Simulation summary

[GLLB-SC] InSe, isolated sheet, uniaxial Δa/a0 = +1.6%, with a the shortest lattice vector (remark: doubtful): directional harmonic mean hole mass ⟨1/mh*⟩⁻¹ = 4.362 m0
[DFT-r2SCAN] Cu2ZnSnSTe3 in No. 8: DOS within ~0.2 eV of EF = 0.043 states/eV per atom
[DFT (LDA)] Cs2SnBrCl3I2 in No. 39 (remark: doubtful: it includes the strain energy of another functional's geometry): heat of formation = -1.60 eV/atom
[DFT (LDA)] GaBiSe2Te in P3m1: heat of formation = -0.30 eV/atom
[r2SCAN+D3(BJ)] AsTe in No. 15, at a pressure of 3 GPa: lattice constant a = 10.17 Å, lattice parameter b = 9.095 Å, lattice parameter c = 9.614 Å, mass per unit volume = 6.220 g/cm3, mean NN distance = 2.574 Å, average nearest-neighbor distance at the 2-coordinate Te site = 2.631 Å
[SCAN] tetragonal BaTiO3 in No. 99: atomic volume = 12.9 A^3/atom; vs measured: volume = 12.86 Å³/atom (diffraction)
[DFT (LDA)] ordered Hf0.2Zr0.8N in No. 139, under biaxial strain of +1.2% in the (001) plane: DOS within ~0.2 eV of EF = 0.321 states/eV per atom, energy relative to the unstrained structure = 6.860 meV/atom, average of the two in-plane principal stresses (tension taken as positive) = 7.580 GPa
[BEEF-vdW] CaPd4O8 in No. 166, under biaxial strain of +1.5% in the (0001) plane (remark: doubtful: the average over energy may be far from the value at the Fermi level itself, and can even change the other way): DOS within ~0.4 eV of EF = 0.754 states/eV per atom
[DFT (LDA)] RhSeSO8 in No. 8, at a pressure of 4 GPa: net spin moment = 0.09 μB/atom
[DFT-PBEsol] Mn3Co3Ni2 in Immm: transverse sound velocity vt of the polycrystalline aggregate = 2.988 km/s, Debye temperature (elastic) = 450.0 K
[PBEsol+D3(BJ)-ATM] CBrN in No. 59: heat of formation = 0.41 eV/atom; vs measured: formation enthalpy = 33.58 kcal/mol (298 K)
[DFT-r2SCAN] Hf6VSb2 in No. 189, at a pressure of 6 GPa: DOS within ~0.2 eV of EF = 0.689 states/eV per atom